Q: What does r2SCAN+rVV10 give for Al1 Br2 La2 Si1 in #156?
A: The mean atomic volume is 29 Å3/atom.

Task: estimate the r2SCAN meta-GGA result for CaCuSn in Pnma.
Answer: mean atomic volume 22 Å3/atom

Q: What does r2SCAN meta-GGA give for As1 Na3 O3 S1 in #161?
A: The mean atomic volume is 16 Å3/atom.

Q: What does r2SCAN+rVV10 give for Ag1 Cl4 Sb1 in #15?
A: The mean atomic volume is 26 Å3/atom.

Task: estimate the r2SCAN+rVV10 result for LiCSO3F3 in P21/c.
Answer: mean atomic volume 13 Å3/atom
When it is measured, the volume is 13.48 Å³/atom (173 K, diffraction).

Q: What does r2SCAN meta-GGA give for the Y-Co-Al compound YCo2Al3 in #74?
A: The mean atomic volume is 16 Å3/atom.

Task: estimate the r2SCAN+rVV10 result for ordered FrGa0.5Al0.5Se2 in #5.
Answer: mean atomic volume 34 Å3/atom

Q: What does r2SCAN meta-GGA give for the Mg-Pd-Pt-Sn compound MgPdPtSn in #216?
A: The mean atomic volume is 17 Å3/atom.

Q: What does r2SCAN meta-GGA give for the Y-Zr-Cu compound Y4ZrCu5 in #123?
A: The mean atomic volume is 20 Å3/atom.

Task: estimate the r2SCAN meta-GGA result for the Fe-Co-Pt compound FeCo2Pt6 in #12.
Answer: mean atomic volume 14 Å3/atom

Q: What does r2SCAN meta-GGA give for Nb1 O6 Rb1 Te1 in #74?
A: The mean atomic volume is 15 Å3/atom.

Q: What does r2SCAN meta-GGA give for NiRh4Ir5 in P4/mmm?
A: The mean atomic volume is 14 Å3/atom.